Formula; Space group; System; Functional; Remark; Top optical phonon [cm-1]; experiment
Ca2NI; P63/mmc; at 1.5 GPa; DFT (PBEsol); without LO-TO splitting; 474; -
In3Ga5Se5S3; P3m1; pressurized to 3 GPa; rVV10; without LO-TO splitting; 313; -
YGaCO; R-3m; -; DFT (PBEsol); without LO-TO splitting; 649; -
α′-Ag3In; Pm-3m; +1.8% shear deformation between [110] and [001]; DFT-LDA; without LO-TO splitting; 166; -
BaMg3La2; P4/mmm; -4.5% uniaxial strain along [110], other dimensions held; DFT (PBEsol); without LO-TO splitting; 228; -
thortveitite-type Sc2Ge2O7; C2/m; -; DFT (PBEsol); without LO-TO splitting; 992; -
YNbAl4; F-43m; -; DFT (PBEsol); without LO-TO splitting; 475; -
Ge9C; R3m; +0.8% uniaxial strain along [0001]; PET-OMAD-S (machine-learned potential); without LO-TO splitting; 602; -
Hf3S5Se; R3; -; HSE06+D3(BJ); without LO-TO splitting; 338; -
ZrTi2Pd3Si3; P3m1; -; DFT (PBEsol); without LO-TO splitting; 319; -
dimolybdenum nitride; R-3m; -; DFT (PBEsol); without LO-TO splitting; 634; -
aluminum monophosphide; P4_2/mnm; (100)-plane biaxial strain: +3%, cell clamped out of plane; r2SCAN meta-GGA; without LO-TO splitting; 426; -
Mn4Rh4BiSb3; P-43m; -; DFT (PBEsol); without LO-TO splitting; 225; -
CdHgS2; P-4m2; pressurized to 8 GPa; r2SCAN meta-GGA; without LO-TO splitting; 322; -
ScAs3Te6; R3m; -; r²SCAN+D3(BJ); without LO-TO splitting; 260; -
SrMg2InGe; I4mm; -; PET-OMAD-S (machine-learned potential); without LO-TO splitting; 249; -
CaZr2Ir2; I4/mmm; -; PET-OMat-S (machine-learned potential); without LO-TO splitting; 230; -
Cd2ZnSeTe2; Imm2; -; PET-OMAD-S (machine-learned potential); without LO-TO splitting; 184; -
alpha-tellurium(IV) oxide; P4_12_12; -; r2SCAN meta-GGA; without LO-TO splitting; 780; highest zone-centre phonon 786 cm⁻¹ (single crystal, 85 K, Raman scattering)
MgYAu2Zn2; P-3m1; -; DFT (PBEsol); without LO-TO splitting; 250; -
BaSeBr; Immm; -4.5% uniaxial strain along [010], other dimensions held; DFT (PBEsol); without LO-TO splitting; 263; -
2H-tungsten(IV) sulfide; -; +3.38% shear deformation between [11-20] and [0001]; HSE06+D3; without LO-TO splitting; 460; unstrained WS2 (P63/mmc): highest zone-centre phonon 438.3 cm⁻¹ (powder, 300 K, infrared reflectance)
SnSi5; Cmc2_1; -; PET-OMAD-S (machine-learned potential); without LO-TO splitting; 492; -
NaZnSeH; R-3m; -; r2SCAN meta-GGA; without LO-TO splitting; 1677; -
Ca3SeTe2; P-3m1; -; MACE-MPA-0 (machine-learned potential); without LO-TO splitting; 219; -
AlB2-type NbB2; P6/mmm; +1.6% biaxial strain in the (10-10) plane, other dimensions held; r2SCAN meta-GGA; without LO-TO splitting; 784; -
KAgF6; R-3m; pressurized to 1.5 GPa; DFT (PBEsol); without LO-TO splitting; 624; -
Be2Cd2ZnTe5; R3m; -; r2SCAN meta-GGA; without LO-TO splitting; 475; -
NiAs-type PtSn; P63/mmc; -0.75% biaxial strain in the (0001) plane; r2SCAN meta-GGA; without LO-TO splitting; 186; -
NaNiTiS4; Cm; pressurized to 2.5 GPa; DFT (PBEsol); without LO-TO splitting; 436; -
GeSc2Te4; R3m; -; rVV10; without LO-TO splitting; 234; -
Ta3S2; I4/mmm; -; r²SCAN+D3(BJ); without LO-TO splitting; 317; -